Calculated properties

ordered Ta0.5Nb0.5N (space group P-6m2); DFT-PBE; lowest optical phonon frequency at Γ (imaginary shown as negative): 175.5 cm⁻¹
PbRu3O8 (space group Cmmm); DFT-PBE; a-axis lattice constant: 6.570 Å; lattice constant b: 6.687 Å; unit cell dimension c: 6.407 Å
zinc-blende TiC (space group F-43m), (1 1 0) surface, 8.3-Å-thick slab; DFT-r2SCAN (remark: doubtful: it includes the strain energy of another functional's geometry); surface energy σ: 2.10 J/m2; vs observed: TiC (Fm-3m): mean surface energy 1.19 J/m² (polycrystal)
PtPd3Ge4 (space group Pm), neutral Ge-on-Pt antisite, 32-atom cell, from the pure elements; DFT-r2SCAN (remark: doubtful: it includes the strain energy of another functional's geometry); defect formation enthalpy ΔHf: 2.63 eV
HfZrP2ICl, sheet; WC (remark: doubtful: it includes the strain energy of another functional's geometry); mixing energy relative to isostructural HfZrP2Cl2 and HfZrP2I2 sheets: 0.819 meV/atom
RuCuAl4 (space group R-3m); DFT-PBEsol (remark: without LO-TO splitting); top zone-centre optical mode: 315 cm⁻¹
Ti3Ag (space group P63/mmc), neutral Ti_i, 24-atom supercell, Ag-rich conditions; DFT-PBEsol; defect formation enthalpy ΔHf: 0.67 eV
ordered Ge0.5Si0.5O2 (space group P-421m), neutral Si_Ge, 24-atom supercell; HSE06@PBE; computed widest gap in the density of states around EF: 5.074 eV; computed energy separation between the highest filled and lowest empty states: 5.074 eV
NaInF4 (space group R-3m); HSE06@PBE; computed minimum direct energy gap: 6.337 eV
Ni3Ga2Sn2 (space group C2/m), (0 0 1) surface, 9.8-Å-thick slab; DFT (LDA); electron work function: 4.47 eV
In2Ga2As3N (space group Pm); PET-MAD-S 1.6 (machine-learned potential); incompressibility: 71 GPa
NaCuO (space group I4/mmm), neutral V_Na, 36-atom supercell; DFT-PBE (remark: doubtful); net μ_spin per cell: 0.984 μ_B
TaW2CN2 (space group Amm2), (0 1 0) surface, 13.2-Å-thick slab; DFT-PBE; electron work function: 4.60 eV
Cu, (0001) film, ~10 Å thick; DFT-r2SCAN; electron work function: 4.85 eV
luzonite-type Ga0.75In0.25P, neutral P_In, 32 atoms per supercell, pure elements as reference; MACE-MPA-0 (machine-learned potential); defect formation enthalpy ΔHf: 1.87 eV
ordered Sc0.5In0.5N, (11-20) film, thickness ~7 Å, Ga replacing the outermost Sc atoms; RPBE; EA: 4.10 eV
HfWN2 (space group P-6m2); r2SCAN+SOC; density of states N(E) averaged over approximately EF ± 0.4 eV: 0.145 states/eV per atom
Sc2Pb4NbBiO12 (space group Pmm2); DFT-r2SCAN; atomic volume: 14.2 Å^3/atom
W5Mo (space group Cmmm), (0 1 0) surface, 9.0-Å-thick slab; SevenNet-0 (machine-learned potential); surface energy σ: 3.25 J/m2
TiHfCN (space group R3m), neutral C_N, 28-atom supercell; DFT-PBE; density of states N(E) averaged over approximately EF ± 0.4 eV: 0.284 states/eV per atom
TiO2(B) (space group C2/m); DFT-PBEsol; atomic volume: 11.8 Å^3/atom; vs observed: TiO2 (P42/mnm): volume 10.40 Å³/atom (diffraction)
ordered Zn0.75Cd0.25Cl2 (space group R-3m); HSE06@PBE; computed minimum direct energy gap: 5.354 eV
ZrSi2GeO8 (space group P2/m); DFT-PBEsol; atomic volume: 9.4 Å^3/atom
ordered CsCl0.5I0.5 (space group R-3m); SCAN (remark: doubtful: it includes the strain energy of another functional's geometry); heat of formation: -2.02 eV atom⁻¹